Computed values

Within GGA-PBEsol, Al₃AuTa₂ (space group P6₃/mmc) is found to have a G of 106 GPa and a Young's modulus (Y) of 265 GPa.

the Al₅Ta(112̄0) surface (space group P6₃22) was studied in r2SCAN+rVV10, where its surface energy γ equals 1.59 J m-2.

BaLu2O4 (space group Cmcm) was studied in PBE0, where its calculated E_gap equals 5.16 eV.

HgS₂Zr (space group C2/m) was studied in r2SCAN+rVV10, where its theoretical density equals 5.91 g/cc, its formation energy with respect to competing phases equals 46 meV/atom, its cohesive energy of the solid equals 4.52 eV atom⁻¹ and its DOS at the Fermi level equals 0.24 per eV per atom.

AsCs₂Li₂ (space group P3̄m1) was studied in r²SCAN, where its smallest principal value of ħω_p equals 1.29 eV, its Ep,mid/Ep,max of the three principal plasma energies equals 1, its solar absorptance of a flat surface equals 80 %, its luminous transmittance in daylight (10 nm film) equals 78 %, its plasmonic figure of merit −ε′/ε″ at 633 nm equals 0.00 and its reflectance R at λ = 633 nm equals 17 %.

Mg2ZnS3 (space group Cc) was studied in Kwant, on bands from HSE06 with spin-orbit coupling (remark: or less), where its peak forward tunneling current density equals -6 log₁₀ of A/cm².

B3 beryllium telluride was studied in r2SCANh, where its calculated E_gap equals 2.83 eV. Experiment gives it a band gap of 2.8 eV.

SeTe₂Zn₃ (space group Imm2) was studied in r²SCAN, where its volume equals 26.5 Å3/atom.

BaGeSe₄Zn (space group Ama2) was studied in r²SCAN, where its piezoelectric d coefficient for hydrostatic loading equals 0.1 pC/N, its minimum principal converse piezoelectric coefficient d with the field along the polar axis equals -3.8 pC/N, its highest piezoelectric charge constant in shear equals 8.5 pC/N and its largest squared coupling factor of the thickness-shear mode equals 1.2 %.

O₃SnTa (space group C2) was studied in HSE (remark: without spin-orbit coupling), where its calculated E_gap equals 0.06 eV.

Within HSE06, on the structure from r2SCAN+U, of the electrons alone, at long wavelengths, TlCr(SO4)2 (space group C2/m) is found to have a n_max − n_min of 0.048 and a RI of 1.713.

Within r²SCAN, Pd₃S₄ (space group Fd3̄m) is found to have an rms Fermi velocity of 2.99 10⁵ m/s, a plasma frequency for light polarized along a of 1.89 eV, a b-axis plasma frequency of 1.89 eV and a Drude plasma frequency for E ∥ c of 1.89 eV.

Within r²SCAN, the (101) surface of Ag3Cd2 (space group C2/m) is found to have a work function φ of 3.83 eV.

Within isotropic Eliashberg theory in r2SCAN, Mo₃NP₂Zr₃ (space group P6̄2m) is found to have a superconducting transition temperature from isotropic Eliashberg theory of 0.7 K.

Within r2SCANh, As₄CdGa₄S (space group Cm) (remark: without LO-TO splitting) is found to have a highest Γ-point phonon frequency of 310 cm-1.

Within r2SCAN+rVV10, BiGaLaSb (space group C222₁) is found to have a magnetic moment of 0.00 μ_B/atom.

calcite-type scandium borate (temperature: 300) was studied in Boltzmann equation in PET-MAD, on a structure that the potential relaxed and DFT didn't, where its off-diagonal fraction κOD/κL at 300 K (phonon Boltzmann transport, MLFF) equals 2.63 %, its relative weight of the four-phonon channel in the scattering of phonons that carry heat, from MLIP-based Boltzmann transport at 300 K equals 5.6 %, its phonon mean-free-path at a normalised accumulated thermal conductivity of 0.5 at 300 K (Peierls–Boltzmann equation, ML interatomic potential) equals 29.1 nm, its aa component of the lattice thermal conductivity tensor at 300 K (phonon Boltzmann equation, ML interatomic potential) equals 16.18 W/(m·K), its lattice thermal conductivity κb at 300 K from BTE calculations with an ML potential equals 16.18 W/(m·K) and its phonon thermal conductivity along the c axis at 300 K from the BTE with an ML potential equals 17.09 W/(m·K). Measurements on it find a thermal conductivity of 23 W/(m K) (along c, 300 K, absolute steady-state longitudinal heat flow).

Within G0W0 from r2SCAN, Nb5Rh (space group Cmmm) (start: r²SCAN) is found to have a G0W0 electron lifetime at 2 eV of 7.2 fs, an electron IMFP at 2 eV (G0W0) of 3.1 nm, a G0W0 hole lifetime at 2 eV of 4.4 fs, a hot-hole inelastic mean free path λh at 2 eV from one-shot GW of 1.2 nm and an electron IMFP at 5 eV (G0W0) of 0.7 nm.

Within r2SCAN with independent particles and HSE06's gap, where absorption reaches 1 per μm, Cu₂Ga₂STe₃ (space group Fmm2) (remark: by direct transitions alone, 0.36 eV above the indirect gap) is found to have an optical absorption edge taken at α = 1 μm⁻¹ of 0.99 eV.

Within r²SCAN, the Ba₂ClCuO₂(101̄1) surface (space group R3̄m) is found to have a surface energy γ of 0.59 J m-2.

stannite-type Cu₂HgSiTe₄ was studied in r2SCAN+rVV10, where its max. principal κL (300 K, BTE, r2SCAN) equals 2.81 W/(m·K).

α-gallium nitride was studied in r2SCAN with independent particles and HSE06's gap, where its Abbe number (νd) equals 22.2, its difference in optical absorption threshold between polarizations equals 0.02 eV, its ion-clamped dielectric constant within the independent-particle approximation (IPA) equals 4.94, its maximum theoretical power conversion efficiency (PCE) of a solar absorber layer 500 nm thick equals 2.6 % and its abs. coeff. (589 nm) equals 0.00 per μm. In the lab, it shows an electronic permittivity of 5.35.

Within r²SCAN, Ag2GaAlS4 (space group I-4) is found to have a theoretical density of 4.28 g/cc, a formation energy with respect to competing phases of 1 meV/atom and a cohesive energy of the solid of 3.77 eV atom⁻¹.

SrPd (space group Pm-3m) was studied in r²SCAN, where its theoretical density equals 6.34 g/cc, its formation energy with respect to competing phases equals 73 meV/atom, its cohesive energy of the solid equals 3.48 eV atom⁻¹ and its DOS at the Fermi level equals 0.30 per eV per atom.